DFT results

Q: What does MACE-MPA-0 (machine-learned potential) give for the (100) surface plane of ErIr2Si2 [I4/mmm] (4.0 Å thick layer)?
A: The specific surface energy is 1.84 J m⁻².

Task: estimate the LDA result for the (101) surface plane of Hf4SnGe [P4/mcc] (4.2 Å thick layer).
Answer: density of states within about 0.2 eV of the Fermi energy 1.267 states/eV per atom

Q: What does MACE-MPA-0 (machine-learned potential) give for the (100) surface plane of Ba2Sr6Ca [C2/m] (18.7 Å thick layer)?
A: The specific surface energy is 0.33 J m⁻².

Q: What does HSE06 give for Zr2PdNiGe4 [Pm]?
A: The density of states within about 0.4 eV of the Fermi energy is 0.274 states/eV per atom.

Task: estimate the SevenNet-l3i5 (machine-learned potential) result for Co5Sb4 [I4/m].
Answer: isotropic shear modulus μ (Hill approximation) 26.34 GPa, E_Hill 71.81 GPa, C11 112.0 GPa, C12 77.30 GPa, C13 76.24 GPa and C33 104.5 GPa

Task: estimate the PBEsol result for In2B2As3Sb [P1].
Answer: density of states within about 0.4 eV of the Fermi energy 0.214 states/eV per atom

Q: What does PBEsol+SOC give for a neutral indium monovacancy (V_In) (site 1 of 2) in CaIn2SnO6 [R3] (calculated in a cell of 30 atoms)?
A: The total spin moment per cell is 2.997 μ_B and the max. abs. orbital moment on a single atom is 0.002 μ_B.

Q: What does HSE06 give for the (100) surface plane of Na2TlNbO4 [I-42m] (5.9 Å thick layer)?
A: The ionisation energy is 6.88 eV.

Task: estimate the r2SCAN result for a slab model of the (010) surface of Al2Cu (approximately 8 Å thick, {110} in cubic notation).
Answer: work function φ 4.31 eV

Task: estimate the HSE06 result for tantalum on the hafnium site (Ta_Hf) in HfTi4N5 [I4/mmm] (substituted fraction x = 1/5).
Answer: substitutional energy 1.20 eV

Task: estimate the HSE06 result for BeZnSe2 [Pmc21].
Answer: calculated electronic band gap 3.57 eV

Task: estimate the MACE-MPA-0 (machine-learned potential) result for a neutral Ta vacancy (site 4 of 4) in Ta4WTe10 [Cm] (45-atom cell, from the pure elements) (remark: doubtful: it includes the strain energy of another functional's geometry).
Answer: formation energy E_f 2.01 eV

Task: estimate the r2SCAN result for the (110) surface plane of Ru2AuAl3 [P4/mmm] (4.3 Å thick layer).
Answer: density of states within about 0.2 eV of the Fermi energy 0.742 states/eV per atom

Task: estimate the HSE06 result for Cd4AsSe2I [I-42m].
Answer: cell volume per atom 31.3 A^3/atom

Q: What does r²SCAN+SOC give for neutral interstitial nitrogen (N_i) in LaRh2PtB [P4/mmm] (calculated in a cell of 30 atoms)?
A: The density of states within about 0.4 eV of the Fermi energy is 0.273 states/eV per atom.

Q: What does HSEsol give for the (010) surface plane of Ga3NP2 [Imm2] (16.4 Å thick layer)?
A: The calculated minimum direct band gap is 1.074 eV.

Task: estimate the r2SCAN result for MoRuAl [I4mm].
Answer: cell length a 2.949 Å, unit cell dimension c 9.779 Å, density ρ 8.746 g cm⁻³, mean NN distance 2.599 Å and closest atom–atom distance 2.580 Å

Task: estimate the HSE06 result for the (010) surface plane of Sc6PtSe5 [C2/m] (5.7 Å thick layer).
Answer: calculated minimum direct band gap 0.766 eV

Q: What does PBEsol give for the (10-10) surface plane of Ti3Ir2Zn3 [P-62m] (6.0 Å thick layer)?
A: The specific surface energy is 2.42 J m⁻².

Q: What does rSCAN give for calcium on the sodium site (Ca_Na) in KNaTa2O6 [Fm-3m] (substituted fraction x = 1/4)?
A: The calculated widest gap in the density of states around E_F is 2.818 eV and the calculated electronic gap between occupied and empty levels is 0.000 eV.

Q: What does rVV10 give for a neutral selenium-on-tin antisite defect (Se_Sn) in Hf2SnSSe5 [P3m1] (calculated in a cell of 36 atoms)?
A: The calculated widest gap in the density of states around E_F is 0.396 eV and the calculated electronic gap between occupied and empty levels is 0.396 eV.

Q: What does PBEsol give for a neutral rhodium monovacancy (V_Rh) in YRhAuAg [Pmmm] (calculated in a cell of 32 atoms)?
A: The density of states within about 0.4 eV of the Fermi energy is 0.318 states/eV per atom.

Q: What does r2SCAN give for YNiIn2 [Cmcm]?
A: The cell length a is 4.304 Å, the b lattice parameter is 10.46 Å, the unit cell dimension c is 7.315 Å, the density ρ is 7.605 g cm⁻³, the mean NN distance is 2.723 Å and the average distance from Y to its 13 nearest neighbors is 3.255 Å.
Experimentally, it has a = 4.315, b = 10.42, c = 7.3 Å (diffraction, on the paper's own axes).

Q: What does r²SCAN+rVV10 give for the (11-20) surface plane of KGeVCl6 [P312] (9.8 Å thick layer) (remark: doubtful: the result may have an error that comes from the set-up or the analysis)?
A: The largest atomic spin magnetic moment is 1.821 μ_B.